compound & symmetry & system & method & remark & result & measured \\
\hline
KAlZr2O6 & Amm2 & - & DFT-PBE & doubtful & hole mass (harmonic mean over directions) 2.547 m_e & - \\
tetragonal MnPd$_{2}$Sb & P4/mmm, no. 123 & moments aligned ferromagnetically & AM05 & - & density of states within about 0.4 eV of the Fermi level 0.665 states/eV per atom; spin polarisation near the Fermi level -11.13 %; largest spin moment on one atom 3.902 μB & MnPd2Sb (Fm-3m): ordered moment 4.4 μB (for Mn, magnetic and neutron diffraction study) \\
orthorhombic MgVFeO$_{4}$ & Cmcm, no. 63 & - & PBE+U & - & magnetic moment 0.00 μB/atom & - \\
monoclinic TiW$_{3}$O$_{8}$ & P2/m, no. 10 & - & rVV10 & - & volume 11.3 Å³/atom & - \\
tetragonal Co$_{2}$ZrSi$_{2}$ & I4/mmm, no. 139 & (001) biaxial strain, ε = +1% & SevenNet-l3i5 (machine-learned potential) & - & energy relative to the unstrained cell 1.994 meV/atom; mean in-plane stress, positive in tension 2.344 GPa & - \\
tetragonal ZrTi$_{2}$N$_{3}$ & I4/mmm, no. 139 & - & DFT-PBEsol & - & lattice constant a 3.079 Å; lattice constant c 13.02 Å; density 6.162 g/cm³; mean distance to the nearest neighbour 2.086 Å & - \\
monoclinic Si$_{2}$GeO$_{6}$ & C2, no. 5 & (010) biaxial strain, ε = -1.6% & rigid-ion Morse (force field) & - & energy relative to the unstrained cell 1.976 meV/atom; mean in-plane stress, positive in tension -1.512 GPa & - \\
trigonal HfMoN$_{2}$ & P$\bar{3}$m1, no. 164 & - & PET-OMat-S (machine-learned potential) & without LO-TO splitting & highest zone-center phonon 509 cm-1 & - \\
Zn3As2O8 & C2/c & - & MACE-MPA-0 (machine-learned potential) & - & volume 15.1 Å³/atom & Zn3As2O8 (P21/c): volume 13.25 Å³/atom (diffraction) \\
trigonal Na$_{2}$CoNiO$_{4}$ & P$\bar{3}$m1, no. 164 & (0001) biaxial strain, ε = +1.6% & DFT-PBEsol & - & strain normal to the (0001) plane -1.027 % & - \\
trigonal Al$_{3}$Sb$_{2}$As & P3m1, no. 156 & - & PET-MAD-S 1.6 (machine-learned potential) & - & formation energy -0.34 eV/atom & - \\
Cs2MnNiI6 & P-3m1 & - & DFT-PBE & doubtful & hole mass (harmonic mean over directions) 2.371 m_e & - \\
tetragonal Na$_{2}$CaH$_{2}$Cl$_{2}$ & P4/mmm, no. 123 & - & PBE+D4 & - & theoretical smallest direct gap 2.739 eV & - \\
trigonal Ag$_{4}$Ga$_{4}$SSe$_{7}$ & P3m1, no. 156 & P = 2 GPa & rev-vdW-DF2 & - & volume 23.6 Å³/atom & - \\
cubic Sr$_{2}$MgIrO$_{6}$ & Fm$\bar{3}$m, no. 225 & (001) biaxial strain, ε = -3.6% & DFT-PBE & not the ground state & magnetic moment 0.17 μB/atom & - \\
hexagonal MnNiGe & P63/mmc & -1.5% uniaxial strain along [1-100] & DFT-PBE & - & lattice constant a 4.046 Å; lattice constant c 5.274 Å; density 8.188 g/cm³; mean distance to the nearest neighbour 2.436 Å; shortest distance from Ge to its first shell of neighbours 2.336 Å; longest distance from Ge to its first shell of neighbours 2.708 Å & unstrained MnNiGe (Ni2In type, P63/mmc): a = 4.066, c = 5.392 Å \\